DFT results

HSE run on half-Heusler HfPtGe (space group F-43m) finished: theoretical direct band gap = 2.02 eV
HSE run on CaPt2SnO6 (space group P2/m, No. 10) finished: theoretical direct band gap = 1.17 eV, density ρ = 8.82 g/cm3, formation energy ΔE_cp relative to the most competing phases = 9 meV/atom
HSE run on Be2CrTe3 (space group P42/mmc, No. 131) finished: theoretical direct band gap = 2.26 eV
HSE run on B6TeO12 (space group R-3) finished: theoretical direct band gap = 6.20 eV, density ρ = 3.21 g/cm3, formation energy ΔE_cp relative to the most competing phases = 42 meV/atom
r²SCAN run on AlSn2F7 (space group C2/m, No. 12) finished: theoretical direct band gap = 3.97 eV
HSE run on Ga2OF4 (space group P21/c, No. 14) finished: theoretical direct band gap = 4.99 eV
HSE run on ordered Ga0.25Al0.75As (space group Pmn21, No. 31) finished: theoretical direct band gap = 2.17 eV, theoretical electronic band gap E_g with SOC included = 1.91 eV, density ρ = 4.07 g/cm3, formation energy ΔE_cp relative to the most competing phases = 9 meV/atom; vs experimental value: Ga0.25Al0.75As (alloy, F-43m): smallest direct gap 2.42 eV (300 K, Schottky barrier photoresponse), band gap 2.0 eV (300 K, indirect, Schottky barrier photoresponse)
HSE run on rutile GeO2 finished: theoretical direct band gap = 3.74 eV; vs experimental value: band gap 4.68 eV (rutile, 10 K, optical absorption)